Computed values

As measured, YVO4 (zircon, I41/amd) has a band gap of 3.8 eV (single crystal, optical absorption and reflectance). Within r2SCAN+SOC, scheelite-type YVO4 is found to have a computed bandgap energy of 3.2 eV. PbHg2Zn2Se5 [I-4m2] was studied in DFT-PBEsol, where its computed bandgap energy equals 0.4 eV. Sn3Ge3Se2Te4 [Cm] (at 3 GPa) was studied in hybrid DFT (HSE06), where its computed bandgap energy equals 0.4 eV. Within HSE06+D3(BJ), In3GaSe4 [R3m] (+3% biaxial strain in the (0001) plane, other dimensions held) is found to have a computed bandgap energy of 0.6 eV. HfRuSn [F-43m] was studied in vdW-DF3-opt1, where its computed bandgap energy equals 0.0 eV. ScInAl2N4 [P-4m2] (+2.4% biaxial strain in the (100) plane, other dimensions held) was studied in rSCAN, where its computed bandgap energy equals 2.0 eV. InAlAsSb [Pmm2] (-1.2% biaxial strain in the (100) plane) was studied in DFT (LDA), where its computed bandgap energy equals 0.3 eV. Within hybrid DFT (HSE06), TiNbGa2As2 [P4mm] is found to have a computed bandgap energy of 0.0 eV. In experiments on ScVO4 (I41/amd), the optical gap is 3.49 eV (77 K, lowest band of the luminescence excitation spectrum). scheelite-type ScVO4 [I41/a] was studied in DFT (r2SCAN), where its computed bandgap energy equals 2.8 eV. Ga3AlPAs3 [Pmm2] (+1.5% biaxial strain in the (001) plane, other dimensions held) was studied in revM06, where its computed bandgap energy equals 3.1 eV. Within r2SCAN+SOC, Sc4SiGeS2 [I-4m2] is found to have a computed bandgap energy of 0.0 eV. Experiment gives BaS2 (C2/c) a band gap of 2.72 eV (nanostructure, diffuse reflectance). Within DD-r2SCANH, BaS2 [I4/mcm] is found to have a computed bandgap energy of 3.0 eV. Mg2GeSiSb4 [I-4] was studied in hybrid DFT (HSE06), where its computed bandgap energy equals 1.1 eV. Within HSE12s, InAl3N2As2 [P3m1] is found to have a computed bandgap energy of 0.0 eV. LuZnPO [R-3m] (-1.6% uniaxial strain along [1-100]) was studied in hybrid DFT (HSE06), where its computed bandgap energy equals 1.7 eV. AgCuIn2Te4 [I-42m] (+2% biaxial strain in the (001) plane, other dimensions held) was studied in hybrid DFT (HSE06), where its computed bandgap energy equals 0.6 eV. CsAg [Pm-3m] was studied in sX-LDA, where its computed bandgap energy equals 0.0 eV. CoBr3 [C2/m] was studied in PBE0, where its computed bandgap energy equals 3.1 eV. Within hybrid DFT (HSE06), Pt2AgB [P-3m1] is found to have a computed bandgap energy of 0.0 eV. Within optB88-vdW, Hf2NbV5S12 [P1] is found to have a computed bandgap energy of 0.5 eV. Ta4Nb4MnFe [Cmmm] was studied in vdW-DF-cx, where its computed bandgap energy equals 0.0 eV. PdNiGeSi [Pmc21] was studied in AM05, where its computed bandgap energy equals 0.0 eV. Pb5SnS4Se2 [P-3m1] (+2.4% biaxial strain in the (11-20) plane) was studied in LC-ωPBE, where its computed bandgap energy equals 4.2 eV. N2O [Pnma] was studied in r2SCAN+D3(BJ), where its computed bandgap energy equals 6.4 eV. Within HISS, WCo5 [P-62m] (remark: doubtful: the cell isn't fully relaxed) is found to have a computed bandgap energy of 0.0 eV. Within GW (G0W0 from HSE06), InGa5As6 [P31m] is found to have a computed bandgap energy of 1.3 eV. La2TeH4 [R-3m] was studied in hybrid DFT (HSE06), where its computed bandgap energy equals 2.6 eV. Zn2GaPN4 [I-4] (+2% biaxial strain in the (001) plane) was studied in DFT-PBEsol, where its computed bandgap energy equals 2.3 eV. Rb2TaF4 [I4/mmm] (on the lattice of Rb2VF4) was studied in hybrid DFT (HSE06), where its computed bandgap energy equals 0.0 eV. Within DFT (r2SCAN), SrRhSn [P4/nmm] (+3% uniaxial strain along [110]) is found to have a computed bandgap energy of 0.0 eV. TaO [P4/nmm] (+2.4% uniaxial strain along [001]) was studied in optPBE-vdW, where its computed bandgap energy equals 0.0 eV. C2HgN2S2 [P21/c] was studied in HSE06+D3, where its computed bandgap energy equals 3.7 eV.